First-principles data

B5P2AsSb2 (C2), Se substituting for Sb, 1 in 8 by DFT (r2SCAN) -> lattice constant a 10.84 Å, lattice constant b 4.845 Å, lattice constant c 7.654 Å, mean distance from the doped site to its 4 nearest neighbours 2.182 Å, change in volume per atom -1.028 %
Ag<sub>2</sub>MgBa<sub>4</sub> (P6<sub>3</sub>/mmc, no. 194), Cu-on-Ag substitution (Cu<sub>Ag</sub>), 1 of 12 replaced by DFT (r2SCAN) -> lattice constant a 6.024 Å, lattice constant c 17.82 Å, mean distance from the doped site to its 11 nearest neighbours 3.691 Å, change in volume per atom -0.485 %
Na2FeGeS4 (I-4) by DFT (r2SCAN) -> lattice constant a 6.292 Å, lattice constant c 9.255 Å
CsCl-type PdSc, Ag-on-Pd substitution (Ag<sub>Pd</sub>), 6.25% Ag doping by DFT (r2SCAN) -> lattice constant a 3.302 Å, mean distance from the doped site to its 8 nearest neighbours 2.899 Å, change in volume per atom 0.851 %
Sc<sub>2</sub>GaN<sub>3</sub> (Imm2, no. 44) by hybrid DFT (HSE06) (remark: doubtful: a label or description may not fit the structure that was computed) -> lattice constant a 5.814 Å, lattice constant c 3.356 Å
CdCu<sub>2</sub>SiS<sub>2</sub>Se<sub>2</sub> (C2, no. 5), Hg-on-Cd substitution (Hg<sub>Cd</sub>), 1 of 4 replaced by DFT (r2SCAN) -> lattice constant a 11.88 Å, lattice constant b 5.595 Å, lattice constant c 5.604 Å, mean distance from the doped site to its 4 nearest neighbours 2.628 Å, change in volume per atom 0.165 %
InGa5P6 (P-4m2) by DFT (r2SCAN) -> lattice constant a 3.900 Å, lattice constant c 16.63 Å
TaScC<sub>2</sub> (Pmmn, no. 59) by DFT (r2SCAN) -> lattice constant a 3.203 Å, lattice constant b 4.527 Å, lattice constant c 6.479 Å
Au<sub>2</sub>Nb<sub>3</sub> (I4/mmm, no. 139) by DFT-PBEsol -> lattice constant a 3.372 Å, lattice constant c 15.18 Å; vs experiment: a = 3.38, c = 15.18 Å (diffraction)
Y5As3 (P-31m) by DFT (r2SCAN) -> lattice constant a 8.503 Å, lattice constant c 6.122 Å
Fe7Co (I4/mmm), Pt substituting for Fe (site 1 of 3), 1 in 28 by DFT-PBEsol -> lattice constant a 3.976 Å, lattice constant c 11.30 Å, mean distance from the doped site to its 8 nearest neighbours 2.513 Å, change in volume per atom 2.103 %
Hg<sub>4</sub>Cd<sub>3</sub>MgTe<sub>8</sub> (Pm, no. 6) by DFT (r2SCAN) -> lattice constant a 8.000 Å, lattice constant b 4.636 Å, lattice constant c 15.20 Å
Sn<sub>3</sub>ZnRh<sub>4</sub>Sr<sub>2</sub> (C222, no. 21) by DFT (r2SCAN) -> lattice constant a 6.317 Å, lattice constant b 6.325 Å, lattice constant c 10.70 Å
MnLiCsTe<sub>2</sub> (I-4m2, no. 119), Cr-on-Mn substitution (Cr<sub>Mn</sub>), 1 of 5 replaced by DFT (r2SCAN) (remark: not the ground state) -> lattice constant a 4.647 Å, lattice constant c 15.36 Å, mean distance from the doped site to its 4 nearest neighbours 2.779 Å, change in volume per atom 0.156 %
Ga<sub>2</sub>InAs<sub>3</sub> (Pmm2, no. 25), C-on-As substitution (C<sub>As</sub>) (site 3 of 4), 8.33% C doping by DFT (r2SCAN) -> lattice constant a 4.018 Å, lattice constant b 12.14 Å, lattice constant c 5.748 Å, mean distance from the doped site to its 4 nearest neighbours 2.060 Å, change in volume per atom -4.996 %
Ga<sub>3</sub>In<sub>5</sub>P<sub>4</sub>As<sub>4</sub> (R3m, no. 160), Sb-on-P substitution (Sb<sub>P</sub>) (site 3 of 4), 1 of 12 replaced by DFT (r2SCAN) -> lattice constant a 4.149 Å, lattice constant c 81.59 Å, mean distance from the doped site to its 4 nearest neighbours 2.700 Å, change in volume per atom 1.437 %
Li<sub>2</sub>MgSiS<sub>4</sub> (I-42m, no. 121) by DFT-PBEsol -> lattice constant a 5.373 Å, density 2.048 g/cm³, mean distance to the nearest neighbour 2.242 Å, mean distance from S to its 4 nearest neighbours 2.346 Å
Y<sub>5</sub>Ge<sub>3</sub>C (P6<sub>3</sub>/mcm, no. 193) by DFT (r2SCAN) -> lattice constant a 8.479 Å, lattice constant c 6.522 Å
strontium metasilicate (Pna2<sub>1</sub>, no. 33) by hybrid DFT (HSE06) -> lattice constant a 6.466 Å, lattice constant b 11.28 Å, lattice constant c 4.704 Å, density 3.168 g/cm³, mean distance to the nearest neighbour 1.769 Å, shortest distance between two atoms 1.597 Å; vs experiment: SrSiO3 (hexagonal SrSiO3): density = 3.65 g/cm³ (single crystal)
NbCu<sub>2</sub>KSe<sub>4</sub> (Pm, no. 6), As-on-Se substitution (As<sub>Se</sub>) (next to 1 Cu and 1 Nb), 1 of 16 replaced by hybrid DFT (HSE06) -> lattice constant a 5.726 Å, lattice constant b 7.879 Å, lattice constant c 10.03 Å, mean distance from the doped site to its 2 nearest neighbours 2.421 Å, change in volume per atom 0.101 %
niobium diselenide (P6<sub>3</sub>/mmc, no. 194), W-on-Nb substitution (W<sub>Nb</sub>) (site 1 of 2), 6.25% W doping by r2SCAN+rVV10 -> lattice constant a 3.470 Å, lattice constant c 25.11 Å, mean distance from the doped site to its 6 nearest neighbours 2.562 Å, change in volume per atom -0.394 %
LuH<sub>2</sub>O<sub>2</sub>Cl (Pnma, no. 62) by hybrid DFT (HSE06) -> lattice constant a 12.78 Å, lattice constant b 3.519 Å, lattice constant c 6.238 Å; vs experiment: a = 12.609, b = 3.509, c = 6.184 Å (140 K, diffraction, on the paper's own axes)
Ga<sub>6</sub>NP<sub>3</sub>As<sub>2</sub> (P1, no. 1) by DFT (r2SCAN) -> lattice constant a 3.802 Å, lattice constant b 6.593 Å, lattice constant c 10.03 Å
RuGa2 (Fddd), Zn substituting for Ga, 1 in 32 by DFT (r2SCAN) -> lattice constant a 4.714 Å, lattice constant b 8.175 Å, lattice constant c 8.710 Å, mean distance from the doped site to its 10 nearest neighbours 2.656 Å, change in volume per atom -0.092 %
CoFe<sub>7</sub>B<sub>4</sub> (Amm2, no. 38) by DFT (r2SCAN) -> lattice constant a 7.183 Å, lattice constant b 4.212 Å, lattice constant c 7.191 Å
BaLi<sub>2</sub>SiTe<sub>4</sub> (I-42m, no. 121), Sb-on-Te substitution (Sb<sub>Te</sub>), 1 of 16 replaced by DFT (r2SCAN) -> lattice constant a 7.574 Å, lattice constant c 8.907 Å, mean distance from the doped site to its 3 nearest neighbours 2.850 Å, change in volume per atom 0.132 %
GaPtIrMn (I-4m2, no. 119) by DFT (r2SCAN) -> lattice constant a 4.039 Å, lattice constant c 6.980 Å
Zn<sub>9</sub>Mg<sub>2</sub>Sr (C2/m, no. 12) by DFT (r2SCAN) -> lattice constant a 9.193 Å, lattice constant b 5.307 Å, lattice constant c 8.919 Å
PbZnF<sub>6</sub> (R-3, no. 148), Au-on-Zn substitution (Au<sub>Zn</sub>), 1 of 4 replaced by DFT (r2SCAN) -> lattice constant a 5.190 Å, lattice constant c 14.66 Å, mean distance from the doped site to its 6 nearest neighbours 2.204 Å, change in volume per atom 3.088 %
alpha-Cs2CdI4 (P21/m) by DFT (r2SCAN) -> lattice constant a 8.052 Å, lattice constant b 8.472 Å, lattice constant c 11.07 Å; vs experiment: a = 7.827, b = 8.397, c = 11.05 Å (diffraction, on the paper's own axes)
Ag<sub>3</sub>AsSe<sub>4</sub> (P-43m, no. 215) by DFT (r2SCAN) -> lattice constant a 5.939 Å
Co2NiAg (P4/mmm), Zn substituting for Ni, 1 in 8 by DFT (r2SCAN) -> lattice constant a 3.602 Å, lattice constant c 3.883 Å, mean distance from the doped site to its 12 nearest neighbours 2.639 Å, change in volume per atom 0.700 %